DFT results

| Compound | Space group | System | Method | Remark | Result | experiment |
|---|---|---|---|---|---|---|
| β-PtTi | - | - | PBE | without LO-TO splitting | highest optical phonon frequency at Γ 138 cm-1 | - |
| MgNaBO3 | C2/c, monoclinic | uniaxial strain ∥ [100]: +0.5% | PBE | - | computed Eg (direct) 3.590 eV | - |
| wurtzite AlAs | - | - | PBEsol+D3(BJ) | - | elastic-constant Debye temperature TD 372.0 K | AlAs (F-43m): Debye temperature = 416 K (single crystal) |
| SnMgLa2O6 | P4/mmm, tetragonal | - | PBEsol | - | mean atomic volume 12.6 Å3/atom | - |
| InGaS2 | R3m | +2% biaxial strain in the (0001) plane, other dimensions held | LDA | - | reciprocal of the direction-averaged inverse hole effective mass 0.213 m₀; strain energy per atom 6.904 meV per atom; average of the two in-plane principal stresses (tension taken as positive) 2.320 GPa | - |
| Zr2CrN3 | I4/mmm, tetragonal | - | MACE-MPA-0 (machine-learned potential) | - | ΔEf -1.27 eV/atom | - |
| ordered AlSe0.75S0.25 | P3m1, trigonal | - | SevenNet-l3i5+D3(BJ) (machine-learned potential) | - | Hill shear modulus 14.15 GPa; E_Hill 36.87 GPa; elastic constant C11 90.83 GPa; elastic constant C12 33.32 GPa; elastic constant C13 10.64 GPa; elastic constant C33 33.26 GPa | - |
| CsGeBr2I | Amm2 | - | PBE+D3 | - | CBM effective mass 0.14 m₀ | - |
| AlPN2 | Pmma | - | r2SCAN+rVV10 | - | near-Fermi-level density of states (DOS, window half-width ≈ 0.2 eV) 0.228 states/eV per atom | - |
| NiCoGe2 | P21, monoclinic | - | revPBE | - | near-Fermi-level density of states (DOS, window half-width ≈ 0.2 eV) 0.503 states/eV per atom | - |
| diamond (C) | - | - | GW (G0W0 from PBE) | - | computed Eg (direct) 7.326 eV | smallest direct gap = 7.3 eV (diamond, Γ25'v to Γ15c) |
| β-AlAgO2 | - | +2.4% biaxial strain parallel to (010) | WC | - | strain energy per atom 5.707 meV per atom; average of the two in-plane principal stresses (tension taken as positive) 3.036 GPa | - |
| PtFeSb | P-62m, hexagonal | pressure: 2 GPa | PBE | - | unit cell dimension a 7.619 Å; cell parameter along the c axis 3.005 Å; density ρ 12.29 g/cm³; average nearest-neighbor distance ⟨dNN⟩ 2.683 Å; distance from antimony to the closest atom in its first coordination shell 2.641 Å; longest Sb bond length in the first coordination shell 3.005 Å | - |
| hcp Sr | P63/mmc, hexagonal | - | PBE | - | mean atomic volume 55.3 Å3/atom | Sr (Fm-3m): volume = 56.32 Å³/atom (diffraction) |
| ordered W0.5Mo0.5S1.75Se0.25 | Pm, monoclinic | (001) in-plane biaxial strain of -2.4%, no out-of-plane cell relaxation | HSE06@PBE | - | computed Eg (direct) 1.753 eV | - |
| ordered Zr0.5Ti0.5Si | P21/m, monoclinic | - | PBE | - | ΔEf -0.83 eV/atom | - |
| ordered Sc0.5Al0.5BN2 | P-6m2, hexagonal | - | LDA | doubtful: it includes the strain energy of another functional's geometry | ΔEf -0.36 eV/atom | - |
| MgH2 | Pnma | - | r2SCAN | - | computed Eg (direct) 4.070 eV | - |
| NbW2HfSe8 | Pmm2 | - | LDA | - | near-Fermi-level density of states (DOS, window half-width ≈ 0.4 eV) 0.533 states/eV per atom | - |
| Al9CuAg2 | P4/mmm, tetragonal | +0.8% biaxial strain parallel to (001) | r2SCAN | - | unit cell dimension a 4.017 Å; cell parameter along the c axis 11.89 Å; density ρ 4.519 g/cm³; average nearest-neighbor distance ⟨dNN⟩ 2.795 Å; distance from silver to the closest atom in its first coordination shell 2.840 Å; longest Ag bond length in the first coordination shell 2.861 Å | - |
| Al2BeCSi | P3m1, trigonal | pressure: 3 GPa | PBE | - | mean atomic volume 14.3 Å3/atom | - |
| nantokite (CuCl) | - | - | GW (G0W0 from PBE) | - | computed Eg (direct) 1.199 eV | band gap = 3.31 eV |
| MgAl2HfO6 | P4/mmm | - | PBEsol | doubtful | reciprocal of the direction-averaged inverse hole effective mass 1.789 m₀ | - |
| PtS | P42/mmc, tetragonal | strained +5.4% in shear between [110] and [001] | r2SCAN | - | strain energy per atom 4.953 meV per atom; shearing stress 1.588 GPa | - |